antiperovskite Ni$_{3}$CdC | DFT (PBEsol) | a: 3.812 Å; vs expt.: a = 3.844 Å (powder)